Simulation summary

anti-bixbyite Mg3P2, arsenic incorporated on the phosphorus sublattice (site 2 of 2), substituted fraction x = 1/16 by GGA-PBE => calculated largest energy gap near the Fermi level 1.548 eV, calculated energy of the lowest unoccupied state relative to the highest occupied state 1.548 eV [experiment: undoped Mg3P2 (Ia-3): band gap 1.6 eV (approximate value)]
demicheleite-(Cl) (BiSCl), phosphorus incorporated on the sulfur sublattice, 12.5% P doping by r²SCAN+D3(BJ) => calculated largest energy gap near the Fermi level 0.991 eV, calculated energy of the lowest unoccupied state relative to the highest occupied state 0.695 eV [experiment: undoped BiSCl (SbSI type, Pnma): band gap 1.89 eV]
Ga4PAs2Sb (Pmm2), neutral antisite arsenic on the antimony sublattice, supercell of 32 atoms by HSE06@PBE => calculated largest energy gap near the Fermi level 0.973 eV, calculated energy of the lowest unoccupied state relative to the highest occupied state 0.973 eV
Al3InN4 (Pm-3m) by HSE06@PBE => calculated largest energy gap near the Fermi level 3.094 eV, calculated energy of the lowest unoccupied state relative to the highest occupied state 3.094 eV
Hf2SnGeO8 (Immm), scandium incorporated on the hafnium sublattice, substituted fraction x = 1/6 by GGA-PBEsol => calculated largest energy gap near the Fermi level 2.107 eV, calculated energy of the lowest unoccupied state relative to the highest occupied state 0.000 eV
CoAl2O4 spinel, neutral antisite aluminum on the cobalt sublattice, supercell of 56 atoms by WC (remark: doubtful: the moment doesn't fit the electron count, so bands are partly filled on this k-mesh) => calculated largest energy gap near the Fermi level 0.686 eV, calculated energy of the lowest unoccupied state relative to the highest occupied state 0.000 eV [experiment: CoAl2O4 (Fd-3m): band gap 3.9 eV (powder, nanostructure, diffuse reflectance)]
Cd2HgS3 (P3m1), biaxially strained by -1% in the (0001) plane ({111} in cubic notation) by GGA-PBE => calculated largest energy gap near the Fermi level 0.359 eV, calculated energy of the lowest unoccupied state relative to the highest occupied state 0.359 eV
AlSb (P3m1), sulfur incorporated on the antimony sublattice, +2.25% biaxial strain in the (0001) plane, 1/18 doping by DFT-LDA => calculated largest energy gap near the Fermi level 0.236 eV, calculated energy of the lowest unoccupied state relative to the highest occupied state 0.000 eV [experiment: undoped AlSb (F-43m): band gap 1.6 eV]